Computed values

## RbCdCl3 (P63/mmc)
PET-MAD-S 1.6 (machine-learned potential) results
volume: 29.0 Å3/atom
lab value: RbCdCl3 (Pnma): volume 26.90 Å³/atom (diffraction)

## Hf4Pt3NiGe4 (R3m)
PET-OMat-S (machine-learned potential) results
C44: 58.55 GPa
Hill-averaged Poisson ratio: 0.314
longitudinal sound velocity v_l (polycrystalline): 4.364 km/s
transverse wave speed c_T in a polycrystalline solid: 2.271 km/s
elastic Debye temperature θ_D: 283.8 K

## Hf2TaWSi2 (P-4m2)
rev-vdW-DF2 results
remark: doubtful: the cell and its end members may not have kept one structure
mixing enthalpy with respect to P4/nmm HfTaSi and P4/nmm HfWSi: -31.38 meV per atom

## BaCo2GeP (I4mm)
PBEsol results
enthalpy of formation: -0.70 eV per atom

## Ti6C3N2 (C2/m)
vdW-DF2 results
enthalpy of formation: -1.23 eV per atom

## Sn3Si7 (I-4m2), under biaxial strain of -1% in the (001) plane
PBEsol results
density of electronic states g(E) within roughly 0.2 eV on either side of the Fermi level: 0.170 states/eV per atom
strain energy per atom: 1.799 meV per atom
average in-plane stress (tensile positive): -1.104 GPa

## MnCoPtNi (Pmmm), under biaxial strain of +1.5% in the (001) plane
HSE06 results
frequency of the lowest Γ-point optical mode (negative values denote imaginary frequencies): 140.5 cm-1

## V5Ru (Cmmm)
r2SCAN results
mass density: 7.480 g/cc
average distance from each atom to its closest neighbor: 2.556 Å
cell length a: 4.248 Å
unit-cell parameter b: 12.54 Å
lattice parameter c: 2.964 Å
⟨d⟩ from the Ru site to its 8 NNs: 2.579 Å

## PdSb2 (Pnnm), -1.2% uniaxial strain along [010]
optB86b-vdW results
density of electronic states g(E) within roughly 0.2 eV on either side of the Fermi level: 0.387 states/eV per atom
strain energy per atom: 1.320 meV per atom
uniaxial stress (tension positive): -1.541 GPa

## La2Ag3AuSi4 (C222), at 1.5 GPa
BEEF-vdW results
volume: 19.8 Å3/atom

## LaNi2P2 (I4/mmm), at 7.5 GPa
HSE06 results
density of electronic states g(E) within roughly 0.2 eV on either side of the Fermi level: 0.263 states/eV per atom

## La2InGa (Fm-3m)
rMS-RPBEl results
calculated band gap E_g: 0.00 eV

## L12 PtCu3
PET-OMAD-S (machine-learned potential) results
longitudinal sound velocity v_l (polycrystalline): 4.510 km/s
transverse wave speed c_T in a polycrystalline solid: 2.144 km/s
elastic Debye temperature θ_D: 310.9 K

## Al2GeO5 (Cmcm)
r2SCAN+D3(BJ) results
volume: 9.8 Å3/atom

## YInS3 (Cmc21)
PET-OMat-S+D3(BJ) (machine-learned potential) results
remark: without LO-TO splitting
highest optical phonon frequency at Γ: 348 cm-1

## cubic perovskite BaMoO3 (Pm-3m), -3% uniaxial strain along [111]
PBEsol+DMFT results
maximum PM-phase persistent d-shell moment: 0.560 μ_B
maximum equal-time d-shell moment: 1.792 μ_B
mass enhancement factor: 1.571